Calculated properties

According to DFT-PBEsol, AsIn₆P₅ (space group Cm, monoclinic) (remark: without LO-TO splitting) has a highest-frequency Γ mode without LO–TO splitting of 334 1/cm.
According to PET-MAD-S 1.6+D3(BJ) (machine-learned potential), BiSb3Te6 (space group Pm) (remark: without LO-TO splitting) has a highest-frequency Γ mode without LO–TO splitting of 175 1/cm.
At the PET-OMat-S (machine-learned potential) level, ordered InP₀.₄As₀.₂Sb₀.₄ (space group Cm, monoclinic) (remark: without LO-TO splitting) shows a highest-frequency Γ mode without LO–TO splitting of 294 1/cm.
According to Stillinger-Weber (force field), HgSeTe₂Zn₂ (space group Imm2, orthorhombic) (remark: without LO-TO splitting) has a highest-frequency Γ mode without LO–TO splitting of 301 1/cm.
At the SevenNet-0+D3(BJ) (machine-learned potential) level, BiSbSeTe2 (space group R3m) (remark: without LO-TO splitting) shows a highest-frequency Γ mode without LO–TO splitting of 163 1/cm.
At the DFT-PBEsol level, Ge₃Si₂Sn (space group I4̄m2, tetragonal) (remark: without LO-TO splitting) shows a highest-frequency Γ mode without LO–TO splitting of 386 1/cm.
At the PET-MAD-S 1.6+D3(BJ) (machine-learned potential) level, As₂Ga₂InSb (space group P3m1, trigonal) (remark: without LO-TO splitting) shows a highest-frequency Γ mode without LO–TO splitting of 255 1/cm.
At the DFT-PBE level, Al₃AsP₂ (space group Imm2, orthorhombic) (remark: without LO-TO splitting) shows a highest-frequency Γ mode without LO–TO splitting of 424 1/cm.
According to DFT-PBEsol, C₂SiTi (space group P6₃mc, hexagonal) (remark: without LO-TO splitting) has a highest-frequency Γ mode without LO–TO splitting of 793 1/cm.
According to PET-OMat-S (machine-learned potential), Hf₂N₅W₂ (space group C2/m, monoclinic) (remark: without LO-TO splitting) has a highest-frequency Γ mode without LO–TO splitting of 668 1/cm.
According to DFT-PBE, Sn2Si3C2Ge3 (space group Cm) (remark: without LO-TO splitting) has a highest-frequency Γ mode without LO–TO splitting of 706 1/cm.
According to MACE-MPA-0 (machine-learned potential), MnTe₂Zn (space group P3̄m1, trigonal) (remark: without LO-TO splitting) has a highest-frequency Γ mode without LO–TO splitting of 143 1/cm.
At the PET-OMAD-S (machine-learned potential) level, ordered PtGe₀.₅Si₀.₅ (space group P2₁/m, monoclinic) (remark: without LO-TO splitting) shows a highest-frequency Γ mode without LO–TO splitting of 380 1/cm.
At the DFT (LDA) level, CrHfN₂W₂ (space group P4mm, tetragonal) (remark: without LO-TO splitting) shows a highest-frequency Γ mode without LO–TO splitting of 654 1/cm.
At the PET-OMat-S (machine-learned potential) level, AuHf₄Zn (space group C2/m, monoclinic) (remark: without LO-TO splitting) shows a highest-frequency Γ mode without LO–TO splitting of 168 1/cm.
At the PET-MAD-S 1.6 (machine-learned potential) level, CdSnSeTe (space group R3m) (remark: without LO-TO splitting) shows a highest-frequency Γ mode without LO–TO splitting of 143 1/cm.
At the MACE-MPA-0 (machine-learned potential) level, AlLa₂PtSi₂ (space group Imm2, orthorhombic) (remark: without LO-TO splitting) shows a highest-frequency Γ mode without LO–TO splitting of 364 1/cm.
At the PET-OMat-S (machine-learned potential) level, Ge₂HfSi₄Ta₂ (space group C222, orthorhombic) (remark: without LO-TO splitting) shows a highest-frequency Γ mode without LO–TO splitting of 381 1/cm.
According to PET-MAD-S 1.6 (machine-learned potential), In2PSb (space group P3m1) (remark: without LO-TO splitting) has a highest-frequency Γ mode without LO–TO splitting of 293 1/cm.
At the DFT-PBE level, NiRuSi₄ (space group P4/mmm, tetragonal) (remark: without LO-TO splitting) shows a highest-frequency Γ mode without LO–TO splitting of 377 1/cm.
According to PET-OMat-S (machine-learned potential), In3Ga2PAs4 (space group R3m) (remark: without LO-TO splitting) has a highest-frequency Γ mode without LO–TO splitting of 305 1/cm.
At the SevenNet-0+D3(BJ) (machine-learned potential) level, ordered GaSe₀.₂₅S₀.₇₅ (space group Cm, monoclinic) (remark: without LO-TO splitting) shows a highest-frequency Γ mode without LO–TO splitting of 324 1/cm.
According to MACE-MPA-0+D3(BJ) (machine-learned potential), ordered Bi₂S₁.₅Se₁.₅ (space group C2/m, monoclinic) (remark: without LO-TO splitting) has a highest-frequency Γ mode without LO–TO splitting of 248 1/cm.
According to DFT-PBEsol, ordered Sn₀.₅Ge₀.₅S₀.₅Te₀.₅ (space group R3m, rhombohedral) (remark: without LO-TO splitting) has a highest-frequency Γ mode without LO–TO splitting of 194 1/cm.
At the SevenNet-0 (machine-learned potential) level, ordered In₀.₈Ga₀.₂As (space group Imm2, orthorhombic) (remark: without LO-TO splitting) shows a highest-frequency Γ mode without LO–TO splitting of 215 1/cm. Experimentally, In0.8Ga0.2As (alloy, F-43m) has a highest zone-centre phonon of 250 cm⁻¹ (far-infrared reflectivity).
According to MACE-MPA-0 (machine-learned potential), AlNbO4 (space group Pbcn) (remark: without LO-TO splitting) has a highest-frequency Γ mode without LO–TO splitting of 780 1/cm.
At the MACE-MPA-0 (machine-learned potential) level, GeSSn₂Te₂ (space group P3m1, trigonal) (remark: without LO-TO splitting) shows a highest-frequency Γ mode without LO–TO splitting of 200 1/cm.
According to PBE+D3(BJ), beta-N₄Sn₃ (remark: without LO-TO splitting) has a highest-frequency Γ mode without LO–TO splitting of 752 1/cm.
According to EAM (force field), AlCuNi (space group P3m1, trigonal) (remark: doubtful: it relaxed to a cell whose proportions differ from the given one's by over 8%; without LO-TO splitting) has a highest-frequency Γ mode without LO–TO splitting of 250 1/cm.
According to DFT-PBEsol, CN₂Ti₃ (space group Cmmm, orthorhombic) (remark: without LO-TO splitting) has a highest-frequency Γ mode without LO–TO splitting of 650 1/cm.
At the DFT-PBE level, Na₃Pb₂ (space group C2/m, monoclinic) (remark: without LO-TO splitting) shows a highest-frequency Γ mode without LO–TO splitting of 154 1/cm.
According to PET-OMAD-S (machine-learned potential), ordered Sc₀.₈Al₀.₂N (space group I4/m, tetragonal) (remark: without LO-TO splitting) has a highest-frequency Γ mode without LO–TO splitting of 603 1/cm.